Calculated properties

With DFT (LDA), we obtain for ordered Ga0.5Al0.5Sb(010) (Cm, monoclinic) (5.6 Å film) (remark: doubtful: it includes the strain energy of another functional's geometry) a surface energy of 0.41 J m⁻².
With GLLB-SC, we obtain for ordered GaP0.5As0.5(11-20) (P3m1, trigonal) (3.9 Å film) a computed band gap of 3.19 eV. As measured, bulk GaP0.5As0.5 (alloy, F-43m) has a band gap of 2.05 eV.
Calculations on a (11-20)-oriented film of magnesium telluride (MgTe) (about 9 Å thick, with S for the outermost Te) with hybrid DFT (HSE06) yield a valence band maximum below the vacuum level of 6.62 eV.
With DFT (LDA), we obtain for a sheet of rhombohedral SbI3 (R-3) (2 layers) a computed band gap of 2.05 eV. As measured, bulk SbI3 (R-3) has a band gap of 2.1 eV (single crystal, 295 K, optical absorption).
Calculations on InGaPAs (R3m, rhombohedral) with DFT-PBEsol yield a cell length a of 4.068 Å and a lattice constant c of 20.14 Å.
Calculations on Ge3SSeTe (P3m1) with HSE03 yield a computed band gap of 0.61 eV.
Calculations on a two-dimensional (2D) nanosheet of SnPtS3Se (Pm, monoclinic) (1 layer) with PBE+D3(BJ) yield a CBM effective mass of 0.48 m0.
Calculations on TaNb2 (Fmmm, orthorhombic) with DFT-PBE yield a cell volume per atom of 18.2 Å³/atom.
Calculations on alpha-cadmium sulfate(100) (6.6 Å film) with PW91 (remark: doubtful: it includes the strain energy of another functional's geometry) yield a surface energy of 0.32 J m⁻².
With PBE+D3, we obtain for GaAl2N3(11-20) (P3m1, trigonal) (9.4 Å film) a conduction band minimum below the vacuum level of 3.36 eV.
With PBE+D3(BJ), we obtain for a two-dimensional (2D) nanosheet of ordered HfS0.5Se1.5 (C2/m, monoclinic) (2 layers) an average nearest-neighbor distance ⟨d_NN⟩ of 2.614 Å, an out-of-plane distance between the outermost atoms of 9.298 Å and an average interlayer spacing of 6.067 Å.
Calculations on Al substituting for Hg (site 3 of 5) in CdHg5S6 (Pm) (10% Al) with LAK yield a computed largest gap near E_F of 0.296 eV and a computed E_LUMO − E_HOMO of 0.000 eV.